With DFT (PBEsol), we obtain for a neutral carbon monovacancy in rhombohedral ZrNbCN in R3m, rhombohedral (28-atom cell) a DOS within ~0.4 eV of EF of 0.365 states/eV per atom.

Calculations on a free-standing 2D crystal of Al3Ga5Te2Se2S4 with DFT (PBE) yield a mean distance to the closest neighbouring atom of 2.400 Å, a thickness between the outermost atoms of 5.098 Å, a unit-cell edge length a of 7.612 Å, a unit-cell parameter b of 13.09 Å, an average distance between Al and its 4 nearest neighbours of 2.479 Å and an average distance between Ga and its 4 nearest neighbours of 2.488 Å.

With DFT (LDA), we obtain for a mercury substitutional on aluminum (site 4 of 5) in monoclinic In3Al5P8 in Cm, monoclinic (1 in 10) (remark: doubtful) a total spin magnetic moment of the cell of 0.218 Bohr magnetons and a largest on-site spin moment of 0.088 Bohr magnetons.

Calculations on a selenium substitutional on tellurium in cinnabar-type mercuric telluride (1 in 12) with r²SCAN+D4 (remark: doubtful: it includes the strain energy of another functional's geometry) yield a substitutional energy of -0.13 eV.

Calculations on a neutral carbon interstitial in trigonal K2PdC2 in P-3m1, trigonal (30-atom cell) with HSE06@PBE (remark: doubtful) yield a computed width of the largest electronic gap close to EF of 0.897 eV. Experimentally, K2PdC2 (P-3m1) has an optical gap of 2.55 eV (at the absorption edge's inflection point, at an unstated temperature, by diffuse reflectance, on a powder).

With DFT (PBEsol), we obtain for a cadmium substitutional on indium (next to 1 As and 3 Sb) in trigonal In3PAsSb in P3m1, trigonal (1 in 12) (remark: doubtful: the moment doesn't fit the electron count, so bands are partly filled on this k-mesh) a total spin magnetic moment of the cell of 0.635 Bohr magnetons and a largest on-site spin moment of 0.070 Bohr magnetons.

Calculations on a free-standing 2D crystal of tetragonal ferrous selenide (FeSe) in P4/nmm, tetragonal (2 layers) with DFT (PBEsol) (remark: doubtful) yield a DOS within ~0.2 eV of EF of 0.737 states/eV per atom.

Calculations on monoclinic Cd2HgZn2Se3S2 in Cm, monoclinic with DFT (PBEsol) yield an orientationally averaged effective hole mass (harmonic average) of 0.176 m_e and an energy of mixing ΔE_mix (reference states: Cd2HgZn2S5 and Cd2HgZn2Se5, both in space group Cm) of -0.650 meV atom⁻¹.

Calculations on monoclinic Ga3AlP3Sb in Cm, monoclinic with MACE-MPA-0+D3(BJ) (machine-learned potential) yield an average volume per atom of 22.0 Å3/atom.

Calculations on the (10-10) surface of α-NiS in P63/mmc (12.0 Å film) with DFT (PBE) yield a DOS within ~0.2 eV of EF of 0.728 states/eV per atom.

Calculations on the (100) facet of orthorhombic PtNi3Al4 in Cmmm, orthorhombic (14.6 Å film) with DFT (PBEsol) yield a specific surface energy of 2.34 J m-2.

Calculations on the (010) facet of orthorhombic HfZrSi2 in Pmc21, orthorhombic (10.5 Å film) with DFT (r2SCAN) yield a DOS within ~0.2 eV of EF of 0.585 states/eV per atom.